We ran SOGGA on the Rh-Co compound Rh4Co5 (space group I4/mmm) and found that its formation energy from the elements is 0.07 eV per atom.

We ran rev-vdW-DF2 on As2SeOBr2 (space group Pm) and found that its average volume per atom is 24.2 Å³ per atom.

We ran SevenNet-l3i5+D3(BJ) (machine-learned potential) on C18H12N4 (space group P-1) (at 0.5 gigapascals) and found that its average volume per atom is 9.8 Å³ per atom. In experiments on C18H12N4 (P-1) at ambient pressure, the volume is 11.19 Å³/atom (295 K, diffraction).

We ran hybrid DFT (HSE06) on the Ba-Ni-Ga compound BaNi2Ga5 (space group Immm) and found that its formation energy from the elements is -0.47 eV per atom.

When the sodium mercury manganese chloride Na2HgMnCl6 (space group R3) is calculated with PBEsol+DMFT, the maximum long-time d-shell magnetic moment in the paramagnetic phase is 4.831 μB and the instantaneous d-shell moment (maximum over sites) is 4.849 μB.

We ran PET-OMat-S (machine-learned potential) on the niobium chromium germanide Nb3Cr3Ge2 (space group R32) and found that its average volume per atom is 14.7 Å³ per atom.

When the scandium telluride ScTe (space group P63/mmc) (-0.75% equibiaxial strain in (10-10)) is calculated with SCAN+rVV10, the average volume per atom is 25.0 Å³ per atom. Measurements on unstrained ScTe (P63/mmc) find a volume of 24.71 Å³/atom (293 K, diffraction).

We ran DFT-PBEsol on the zinc zirconium oxide ZnZrO3 (space group R3c) (constrained to the ZnTiO3 lattice) and found that its average nearest-neighbour interatomic distance is 1.938 angstrom and its average distance from the Zr site to its 3 nearest neighbors is 1.979 angstrom.

We ran optPBE-vdW on ZnAlPSe (space group R3m) and found that its elastic tensor component C13 is 35.28 GPa, its elastic tensor component C33 is 133.9 GPa, its elastic tensor component C44 is 31.88 GPa, its ν (Hill average) is 0.270, its speed of sound (longitudinal, polycrystalline) is 5.565 km s⁻¹ and its speed of sound (shear waves, polycrystal) is 3.123 km s⁻¹.

When CdSnSTe (space group P2/m) is calculated with DFT-PBEsol, the calculated energy band gap is 0.00 eV.

We ran hybrid DFT (HSE06) on GaAl5SbAs5 (space group Pmm2) and found that its unit-cell parameter a is 4.070 angstrom, its b-axis lattice constant is 4.070 angstrom, its c is 17.24 angstrom, its crystallographic density Dx is 4.077 g/cc, its average nearest-neighbour interatomic distance is 2.480 angstrom and its minimum first-shell distance around Al is 2.467 angstrom.

We ran DFT-PBEsol on Y3Fe5O12 (space group Ia-3d) and found that its D(E) averaged from about 0.4 eV below to about 0.4 eV above EF is 0.448 states/eV per atom, its spin polarization around the Fermi energy is -88.74 % and its maximum local spin moment is 3.379 μB. In experiments on Y3Fe5O12 (Ia-3d), the ordered moment is 3.75 μB (garnet, for Fe, octahedral (a) site, polarized neutron diffraction).

When Mn2FeSn (space group P4/mmm) is calculated with PBEsol+SOC, the calculated energy band gap is 0.00 eV.

When Cs2SH2Br4 (space group I4/mmm) is calculated with hybrid DFT (HSE06), the calculated minimum vertical band gap is 1.505 eV.

When a two-dimensional (2D) nanosheet of indium sulfide InS is calculated with r2SCAN+D3(BJ), the CBM depth below vacuum is 4.41 eV.

We ran mTASK on Cs3H2F (space group Immm) (remark: doubtful) and found that its harmonic mean of the directional hole effective masses is 1.829 m_e.

We ran hybrid DFT (HSE06) on Ga6AsP5 (space group C222) (ε_[010] = -1.6%, uniaxial) and found that its calculated energy band gap is 2.00 eV.

When GaBN2 (space group P-6m2) (at 2 gigapascals) is calculated with r2SCAN+D4, the effective mass of electrons is 0.52 m_e.

We ran LAK on C15 TaCo2 (space group Fd-3m) and found that its D(E) averaged from about 0.2 eV below to about 0.2 eV above EF is 0.920 states/eV per atom, its spin polarization around the Fermi energy is -25.12 % and its maximum local spin moment is 1.681 μB.

When the scandium copper oxide Sc4CuO7 (space group C2/m) is calculated with r2SCAN+rVV10, the average volume per atom is 10.9 Å³ per atom.

When the titanium hafnium carbide Ti3HfC4 (space group Cmmm) is calculated with revTPSS, the D(E) averaged from about 0.2 eV below to about 0.2 eV above EF is 0.150 states/eV per atom.

When C32H30O8S2 (space group P-1) is calculated with PBEsol+D3(BJ) (remark: doubtful: the result may have an error that comes from the set-up or the analysis), the effective mass of electrons is 4.24 m_e.

When the magnesium cobalt bismuth oxide MgCo2BiO6 (space group R3) (at 4 gigapascals) is calculated with DFT (r2SCAN), the relative volume variation is -2.082 %.

We ran rev-vdW-DF2 on HfZr3STe7 (space group P3m1) (+0.8% equibiaxial strain in (0001)) and found that its average volume per atom is 29.2 Å³ per atom.

When the Ru-Ni-Cu compound Ru3Ni2Cu (space group P4mm) (-2.25% equibiaxial strain in (001)) is calculated with DFT (LDA), the D(E) averaged from about 0.2 eV below to about 0.2 eV above EF is 1.216 states/eV per atom.

We ran DFT (r2SCAN) on Co (space group Fm-3m) and found that its net magnetization is 1.84 μB per atom. Experimentally, it has a saturation moment per atom of 1.7 μB (fcc, approximate value).

We ran GLLB-SC on Zn3STe2 (space group P3m1) and found that its effective mass of electrons is 0.15 m_e.

We ran r2SCAN+SOC on the Ti-Mo-Al compound Ti3Mo2Al (space group P4/mmm) (at 4 gigapascals) and found that its D(E) averaged from about 0.2 eV below to about 0.2 eV above EF is 0.951 states/eV per atom.

When GaB4As3PSb (space group P1) is calculated with BLYP+D3(BJ), the harmonic mean of the directional hole effective masses is 0.237 m_e.

When NaCuPS4 (space group I-4) is calculated with PET-OMat-S (machine-learned potential), the wavenumber of the lowest-lying optical phonon at the Brillouin zone centre (negative if imaginary) is 47.41 cm-1.

We ran DFT (LDA) on LiSbSe2 (space group R-3m) and found that its wavenumber of the lowest-lying optical phonon at the Brillouin zone centre (negative if imaginary) is 78.02 cm-1.

We ran DFT (r2SCAN) on Nb2WSi3C6 (space group P3m1) (ε_[1-100] = +2%, uniaxial) and found that its unit-cell parameter a is 3.229 angstrom, its c is 16.32 angstrom, its crystallographic density Dx is 6.003 g/cc, its average nearest-neighbour interatomic distance is 1.954 angstrom, its minimum first-shell distance around Si is 1.904 angstrom and its maximum first-shell Si–neighbour separation r_max is 1.958 angstrom.